Simulation summary

Task: estimate the WC result for Er₂BiTe (space group R3̄m) (at the lattice parameters of Y₂BiTe).
Answer: density of states within about 0.2 eV of the Fermi level 9.012 states/eV per atom, mean Fermi velocity 0.198 10⁵ m/s, spin polarisation near the Fermi level -98.59 % and largest spin moment on one atom 2.437 μB

Q: What does r2SCAN+D3(BJ)-ATM give for Mg₂SnSiAs₄ (space group I4̄)?
A: The volume is 25.2 Å³/atom.

Task: estimate the DFT (LDA) result for WRh (space group P4/nmm).
Answer: elastic constant C33 408.3 GPa, elastic constant C44 159.4 GPa, Poisson's ratio (Hill average) 0.341, longitudinal speed of sound in a polycrystal 5.406 km/s, transverse speed of sound in a polycrystal 2.652 km/s and elastic Debye temperature 365.1 K

Task: estimate the DFT-r2SCAN result for VCo₃S₄ (space group P4̄3m) (remark: without LO-TO splitting).
Answer: top optical phonon 472 cm-1

Experiment gives unstrained WSe2 (P63/mmc) a volume of 20.15 Å³/atom (diffraction).
Q: What does r2SCAN+rVV10 give for 2H-tungsten diselenide (+1.5% (0001) biaxial strain)?
A: The volume is 21.2 Å³/atom.

Task: estimate the DFT (LDA) result for KBaSeCl (space group P4/mmm).
Answer: mean electron mass 0.41 m_e

Task: estimate the OFR2 result for chromium diarsenide (space group C2/m) (uniaxially strained by +4.5% along [001]).
Answer: calculated band gap 0.00 eV

Q: What does LC-ωPBE give for Pb₃SeTe₂ (space group Immm)?
A: The calculated smallest direct gap is 4.284 eV.